Within revPBE+D3, fluorite CdF2 (Fm-3m, No. 225) is found to have a volume of 13.7 Å³ per atom. Experiment gives it a volume of 13.03 Å³/atom (diffraction).
EuRu4Sb12 (Im-3) was studied in r2SCANh, where its volume equals 23.7 Å³ per atom.
orthorhombic BaI2 was studied in RPBE (remark: it relaxed far from the starting structure), where its volume equals 49.5 Å³ per atom. As measured, it has a volume of 42.18 Å³/atom (diffraction).
In(OH)3 (R-3) was studied in revPBE, where its volume equals 9.7 Å³ per atom.
Within MS2, cyanospinel K2Hg(CN)4 is found to have a volume of 24.2 Å³ per atom. In experiments on it, the volume is 23.61 Å³/atom (diffraction).
Within LDA, Re2C (P6_3/mmc, No. 194) is found to have a volume of 11.2 Å³ per atom.
Within PET-OMATPES (a learned potential that was trained on r2SCAN), at its own relaxed structure and not DFT's, alamosite (PbSiO3) is found to have a volume of 14.9 Å³ per atom. Experiment gives it a volume of 14.79 Å³/atom (diffraction).
inverse spinel CuFe2O4 (Imma, No. 74) was studied in r2SCAN+U, where its volume equals 10.6 Å³ per atom.
Cs2CuNbSe4 (Fddd) was studied in PBEsol, where its volume equals 32.5 Å³ per atom. Measurements on it find a volume of 33.39 Å³/atom (293 K, diffraction).
LaAl (Cmcm, No. 63) was studied in HSE06, where its volume equals 26.6 Å³ per atom.
HoIr (Pm-3m, No. 221) was studied in r2SCAN, where its volume equals 19.4 Å³ per atom. Experiment gives it a volume of 19.36 Å³/atom (diffraction).
EuMnO3 (Pnma, No. 62) was studied in HSEsol, where its volume equals 11.4 Å³ per atom. Measurements on EuMnO3 (Pnma) find a volume of 11.67 Å³/atom (diffraction).
Within AM05, ThRh3 (Pm-3m, No. 221) is found to have a volume of 16.8 Å³ per atom. In experiments on it, the volume is 18.17 Å³/atom (diffraction).
Within BLYP, Gd2CuO4 (I4/mmm) is found to have a volume of 13.6 Å³ per atom. When Gd2CuO4 (I4/mmm) is measured, the volume is 12.75 Å³/atom (diffraction).
Na2B8O13 (P2_1/c, No. 14) was studied in RPBE (remark: it relaxed far from the starting structure), where its volume equals 11.9 Å³ per atom. Measurements on it find a volume of 10.47 Å³/atom (diffraction).
Within r2SCAN0, Heusler Ni2NbGa is found to have a volume of 12.8 Å³ per atom.